DFT results

Q: What does derived from a Pourbaix diagram (r2SCAN, with tabulated energies of ions and oxides) give for Ti4CN3 in C2/m?
A: The largest driving force per N atom to decompose in water at pH 1 from −0.5 to 0 V is 3.449 eV.